First-principles data

Compound; Space group; Case; observed; Method; Remark; Result
ZrCuBaO₄; I4mm, #107; at 8 GPa; -; DFT (PBE); doubtful; D(E) averaged from about 0.2 eV below to about 0.2 eV above EF 0.093 states/eV per atom
Mo₄S₃Te₅; Cm, #8; uniaxial strain ε = -1.5% along [100]; -; rev-vdW-DF2; -; "E_strained − E_unstrained 0.853 meV atom⁻¹; uniaxial stress σ (positive in tension) -0.776 GPa"
CrZr3N4; R-3m; on the lattice of CrNb3N4; -; DFT (PBE); doubtful; net magnetic moment μ 0.2 μB per atom
B2 AgMg; -; -; volume = 18.16 Å³/atom (diffraction); DFT-LDA; -; mean atomic volume 17 Å^3/atom
B2 FeCo; -; -; saturation moment per atom = 2.42 μB (ordered alloy); DFT (PBE); -; net magnetic moment μ 2.3 μB per atom
Al₄GaAs₄Sb; R3m, #160; (0001) plane strained biaxially by -2.4%, remaining dimensions unchanged; -; DFT (PBE); doubtful: the gap is so narrow that the bands may be inverted; CBM effective mass 0.09 m0
Hg₃Sb₂; Pn3̄m, #224; -; -; PET-OMat-S (machine-learned potential); -; mean atomic volume 33 Å^3/atom
NbP; I4₁md, #109; -; C11 = 350 GPa (tetragonal non-centrosymmetric, single crystal, 77 K, ultrasound pulse-echo), C33 = 280 GPa (tetragonal, 1.8 K, ultrasound pulse-echo with density); DFT (PBEsol); -; "modulus of rigidity (Hill average) 110.6 GPa; Hill-averaged Young's modulus 280.8 GPa; elastic constant C11 346.6 GPa; elastic constant C12 169.4 GPa; elastic constant C13 137.3 GPa; elastic constant C33 268.8 GPa"
Cd2AsBr; P3m1; -; -; DFT (PBEsol); -; formation energy -0.3 eV/atom
Sn₂CdMgO₆; R3, #146; at 2.5 GPa; -; r2SCAN meta-GGA; -; theoretical Eg 2.5 eV
CdS; P6₃mc, #186; fixed CdSe cell; unstrained CdS (P63mc): band gap = 2.5 eV; DFT-LDA; -; theoretical Eg^dir 0.526 eV
SiS₂; P3₂21, #154; -; -; MACE-MPA-0 (machine-learned potential); -; bulk elastic modulus 33 GPa